Simulation summary

Crystal	Space group	System	experiment	Theory	Remark	Result
Ca4 Po3 Te1	#221	(001) biaxial strain, ε = +2.4%	-	GGA-PBEsol	-	energy difference ΔE with respect to the unstrained lattice 10.20 meV per atom; ⟨σ_∥⟩ (tension positive) 1.939 GPa
In3 Ni2	#164	(11-20) biaxial strain, ε = -1%	unstrained In3 Ni2 (P-3m1): volume 17.65 Å³/atom (diffraction)	PET-OMAD-S (machine-learned potential)	-	mean atomic volume 17 Å3/atom
S2 Sc2 Te1	#9	-	-	HSE06	-	mean atomic volume 24 Å3/atom
ScInN2	I41/amd	+0.75% biaxial strain in the (001) plane	-	PET-MAD-S 1.6+D3(BJ) (machine-learned potential)	-	energy difference ΔE with respect to the unstrained lattice 1.411 meV per atom; ⟨σ_∥⟩ (tension positive) 2.498 GPa
S5 Sr6 Te1	#12	-	-	PET-OMAD-S (machine-learned potential)	-	enthalpy of formation -2.1 eV/atom
TlBiTe2 (thallium bismuth telluride)	#160	-	-	GGA-PBEsol	without LO-TO splitting	top zone-centre optical mode 117 1/cm
As1 F5 N2	#71	-	-	r2SCAN+D3(BJ)	doubtful	orientationally averaged effective hole mass (harmonic average) 4.536 m0
Hf5 Pt3	#115	same cell size and shape as Ti5Pt3	-	r²SCAN	-	average nearest-neighbor distance 2.557 angstrom; mean first-shell distance at the Hf site 2.562 angstrom
In4Al2As3Sb3	P3m1	-	-	r²SCAN	-	lattice constant a 4.360 angstrom; c-axis lattice parameter 21.72 angstrom; mass density 5.124 g/cm3; average nearest-neighbor distance 2.657 angstrom
As3 In4 N1	#156	4.5 GPa	-	r²SCAN	-	lattice constant a 4.036 angstrom; c-axis lattice parameter 13.37 angstrom; mass density 6.147 g/cm3; average nearest-neighbor distance 2.419 angstrom; distance from indium to the closest atom in its first coordination shell 2.143 angstrom; maximum first-shell In–neighbour separation r_max 2.594 angstrom
CoNiAgIr	Pmm2	-0.5% uniaxial strain along [010]	-	SevenNet-l3i5 (machine-learned potential)	without LO-TO splitting	top zone-centre optical mode 266 1/cm
HfGe3S2Se6	Pm	-	-	r2SCAN+D3(BJ)	-	mass density 5.599 g/cm3; average nearest-neighbor distance 2.506 angstrom; lattice constant a 6.302 angstrom; b-axis length 3.552 angstrom; c-axis lattice parameter 12.38 angstrom; interaxial angle β in the conventional cell 90.20 °
S1 Te1 Tl1 Y1	#160	-	-	LDA	-	enthalpy of formation -1.3 eV/atom
Ga1 Sc1 Zr1	#107	-	-	GGA-PBEsol	-	C13 84.20 GPa; C33 114.3 GPa; C44 88.71 GPa; isotropic Poisson ratio (VRH) 0.291; longitudinal acoustic velocity (polycrystalline average) 5.168 km s⁻¹; transverse sound velocity v_t of the polycrystalline aggregate 2.804 km s⁻¹
Pb1 S4 Zn3	#215	-	-	AM05+U	-	lowest ω_opt(Γ) (< 0 if imaginary) 57.54 1/cm
Mg2 S3 Te2 Zn3	#160	-1% [1-100] uniaxial strain	-	AM05	-	mean atomic volume 25 Å3/atom